Computed values

Formula  Space group  Case  Functional  Remark  Result  observed
ZrIr7  Fm-3m  -2% uniaxial strain along [110]  rMS-RPBEl  -  density of electronic states g(E) within roughly 0.2 eV on either side of the Fermi level 0.716 states/eV per atom  -
Sr₂Mn₃Sb₂O₂  I4/mmm  spins alternating (100) planes  HSE06  -  maximum spin magnetic moment on a single atom 4.479 μB  Sr2Mn3Sb2O2 (I4/mmm): ordered moment = 4.2 μB (for Mn, neutron powder diffraction)
UCr₂  Imma  -  HSE06  -  density of electronic states g(E) within roughly 0.2 eV on either side of the Fermi level 0.996 states/eV per atom  -
CdPb₄S₅  I4/mmm  -  PBEsol  -  calculated Eg (direct) 0.580 eV  -
MoRh₈  I4/mmm  -1% biaxial strain in the (001) plane  WC  -  calculated electronic band gap 0.00 eV  -
Cd₂SnSiAs₄  Ama2  -  vdW-DF3-opt2  doubtful: it includes the strain energy of another functional's geometry  formation energy per atom -0.08 eV/atom  -
ZrNb₃Fe  R3m  -  revTPSS  -  density of electronic states g(E) within roughly 0.2 eV on either side of the Fermi level 0.977 states/eV per atom  -
MoCoSi  F-43m  -  SevenNet-l3i5 (machine-learned potential)  -  lowest Γ-point phonon frequency excluding acoustic modes (imaginary reported as negative) 238.8 cm⁻¹  -
Lu2C2N4O  C2/c  -  HSE06  -  calculated Eg (direct) 5.151 eV  -
RhNiPt2Al4  Imm2  -0.8% uniaxial strain along [010]  r²SCAN  -  average volume per atom 13.5 Å³ per atom  -
HfWMn₄  F-43m  -  AM05  doubtful: the average over energy may be far from the value at the Fermi level itself, and can even change the other way  density of electronic states g(E) within roughly 0.2 eV on either side of the Fermi level 1.642 states/eV per atom  -
WCrSi4C6  P3m1  +1.6% biaxial strain in the (0001) plane  PBEsol+DMFT  -  maximum long-time d-shell magnetic moment in the paramagnetic phase 1.715 μB; max. instantaneous d moment 2.390 μB  -